NaLiBr<sub>2</sub> (space group Pmc2<sub>1</sub>) / r²SCAN (remark: without LO-TO splitting) / highest Γ-point phonon frequency 331 cm^-1
thortveitite-type cadmium pyrovanadate / r²SCAN (remark: without LO-TO splitting) / highest Γ-point phonon frequency 930 cm^-1
KGe<sub>5</sub>P<sub>7</sub> (space group Pmc2<sub>1</sub>) / r²SCAN+rVV10 (remark: without LO-TO splitting) / highest Γ-point phonon frequency 434 cm^-1
Sm<sub>3</sub>NbO<sub>7</sub> (space group Amm2) / r²SCAN (remark: without LO-TO splitting) / highest Γ-point phonon frequency 862 cm^-1
Ba2ScSbO6 (space group Fm-3m) / r²SCAN (remark: without LO-TO splitting) / highest Γ-point phonon frequency 748 cm^-1
Sc<sub>8</sub>O<sub>11</sub> (space group P-1) / r²SCAN (remark: without LO-TO splitting) / highest Γ-point phonon frequency 672 cm^-1
CoAlV2O8 (space group Cm) / r²SCAN (remark: without LO-TO splitting) / highest Γ-point phonon frequency 978 cm^-1
ZnGa<sub>2</sub>SiP<sub>4</sub> (space group I-42m) / r²SCAN+rVV10 (remark: without LO-TO splitting) / highest Γ-point phonon frequency 478 cm^-1
Ba2LaBiO6 (space group C2/m) / HSE06 (remark: without LO-TO splitting) / highest Γ-point phonon frequency 666 cm^-1
BeAlF<sub>5</sub> (space group Cmc2<sub>1</sub>) / r²SCAN+rVV10 (remark: without LO-TO splitting) / highest Γ-point phonon frequency 866 cm^-1
LiBe<sub>2</sub>AlS<sub>4</sub> (space group I-4) / r²SCAN (remark: without LO-TO splitting) / highest Γ-point phonon frequency 568 cm^-1
CsNaLi<sub>3</sub>Cl<sub>5</sub> (space group Pmc2<sub>1</sub>) / r²SCAN (remark: without LO-TO splitting) / highest Γ-point phonon frequency 445 cm^-1
TlAsTe<sub>2</sub> (space group Cc) / r²SCAN (remark: without LO-TO splitting) / highest Γ-point phonon frequency 213 cm^-1
Cs2AgCuI4 (space group P-4m2) / r²SCAN+rVV10 (remark: without LO-TO splitting) / highest Γ-point phonon frequency 126 cm^-1
β-LiAsSe<sub>2</sub> / r²SCAN+rVV10 (remark: without LO-TO splitting) / highest Γ-point phonon frequency 281 cm^-1
hexagonal gallium telluride (space group P6<sub>3</sub>/mmc) / r²SCAN+rVV10 (remark: without LO-TO splitting) / highest Γ-point phonon frequency 288 cm^-1; vs expt.: GaTe (P63/mmc): highest zone-centre phonon = 287.1 cm⁻¹ (film, micro-Raman)
LuIn6P7S28 (space group I-4) / r²SCAN+rVV10 (remark: without LO-TO splitting) / highest Γ-point phonon frequency 568 cm^-1
RuPdP<sub>4</sub> (space group P2<sub>1</sub>) / r²SCAN+rVV10 (remark: without LO-TO splitting) / highest Γ-point phonon frequency 491 cm^-1
KCu<sub>2</sub>AsS<sub>4</sub> (space group I-42m) / r²SCAN (remark: without LO-TO splitting) / highest Γ-point phonon frequency 389 cm^-1
CsSbB<sub>2</sub>O<sub>6</sub> (space group Pna2<sub>1</sub>) / r²SCAN (remark: without LO-TO splitting) / highest Γ-point phonon frequency 1482 cm^-1
KGe<sub>5</sub>As<sub>5</sub>P<sub>2</sub> (space group C2/m) / r²SCAN+rVV10 (remark: without LO-TO splitting) / highest Γ-point phonon frequency 369 cm^-1
Na<sub>3</sub>Sm<sub>2</sub>(BO<sub>3</sub>)<sub>3</sub> (space group Amm2) / r²SCAN (remark: without LO-TO splitting) / highest Γ-point phonon frequency 1332 cm^-1
Cs2Ga18Se19 (space group P-6) / r²SCAN+rVV10 (remark: without LO-TO splitting) / highest Γ-point phonon frequency 309 cm^-1
Nd3AgSiS7 (space group P63) / r²SCAN+rVV10 (remark: without LO-TO splitting) / highest Γ-point phonon frequency 554 cm^-1
HgZrO<sub>3</sub> (space group C2/m) / r²SCAN+D4 (remark: without LO-TO splitting) / highest Γ-point phonon frequency 746 cm^-1
Sr<sub>2</sub>BiScO<sub>6</sub> (space group R-3) / r²SCAN (remark: without LO-TO splitting) / highest Γ-point phonon frequency 714 cm^-1
elpasolite (dipotassium sodium hexafluoroaluminate) / r²SCAN (remark: without LO-TO splitting) / highest Γ-point phonon frequency 590 cm^-1; vs expt.: highest zone-centre phonon = 590 cm⁻¹ (infrared band)
rubidium tungstate (space group Cmcm) / r²SCAN (remark: without LO-TO splitting) / highest Γ-point phonon frequency 942 cm^-1
barium hexagallate (space group P6<sub>3</sub>mc) / r²SCAN (remark: without LO-TO splitting) / highest Γ-point phonon frequency 753 cm^-1
Tl4InBrCl4 (space group R-3m) / r²SCAN+rVV10 (remark: without LO-TO splitting) / highest Γ-point phonon frequency 140 cm^-1
NaMgCoH<sub>6</sub> (space group F-43m) / r²SCAN (remark: without LO-TO splitting) / highest Γ-point phonon frequency 2077 cm^-1
TlBeF3 (space group Cmc21) / r²SCAN (remark: without LO-TO splitting) / highest Γ-point phonon frequency 877 cm^-1